* fcc Fe [Fm-3m]: PET-OMat-S (machine-learned potential) (remark: not the ground state) bulk modulus 106 GPa [experiment: bulk modulus = 127 GPa (fcc, zero-pressure value from linear pressure fit, synchrotron X-ray diffraction)]
* Sr2HfTiO6 [Pmm2], +2.4% biaxial (001) strain at constant perpendicular cell length: DFT (PBEsol) energy relative to the unstrained cell 17.64 meV/atom, mean in-plane stress, positive in tension 8.921 GPa
* AlGa2Sb3 [Imm2], at 8 GPa: PET-OMat-S (machine-learned potential) bulk modulus 81 GPa
* Heusler Ru2TiSn [Fm-3m], on the lattice of Ru2FeSn: DFT (PBEsol) mean distance to the nearest neighbour 2.662 Å, mean distance from the Ti site to its 8 nearest neighbours 2.662 Å
* Ba2FeNbO6 [P4/mmm]: DFT (PBE) formation energy -2.5 eV per atom
* CdMnSSe [R3m]: SevenNet-0 (machine-learned potential) elastic constant C44 21.83 GPa
* BaCaHf2O6 [Pm], constrained to the BaCaTi2O6 lattice: DFT (PBEsol) mean electron effective mass 0.52 electron masses
* CaMg2Bi2 [P-3m1], -0.5% (0001) biaxial strain: PBE+D3(BJ) volume 29 Å³ per atom [experiment: unstrained CaMg2Bi2 (P-3m1): volume = 29.76 Å³/atom (diffraction)]
* rhombohedral barium titanate [R3m], +2.4% biaxial (0001) strain at constant perpendicular cell length: DFT-LDA mean electron effective mass 1.35 electron masses [experiment: unstrained BaTiO3 (phase not stated): electron mass = 10 m_e (smallest effective mass, slightly oxygen-deficient)]
* germanium difluoride [P212121]: hybrid DFT (HSE06) calculated band gap 5.2 eV
* cubic Laves phase TaCo2, +2.4% [001] uniaxial strain: CHGNet 0.3.0 (machine-learned potential) volume 13 Å³ per atom [experiment: unstrained TaCo2 (Fd-3m): volume = 12.59 Å³/atom (diffraction)]
* TaWMoP3 [P3m1], +1.5% [0001] uniaxial strain: DFT-LDA energy relative to the unstrained cell 3.616 meV/atom, uniaxial stress, positive in tension 5.448 GPa
* Cd3B2Pb3C2 [P-6m2], P = 8 GPa: DFT (PBE) volume 18 Å³ per atom
* gold(I) chloride, atomically thin sheet, constrained to the AuBr lattice: DFT (PBE) (remark: doubtful) mean distance to the nearest neighbour 2.367 Å, mean distance from the Cl site to its 2 nearest neighbours 2.367 Å
* PbSi3CGe3 [R3m]: PET-OMat-S (machine-learned potential) bulk modulus 73 GPa
* B1 lithium hydride, +0.8% [111] uniaxial strain: PBEsol+D3(BJ) calculated smallest direct gap 2.667 eV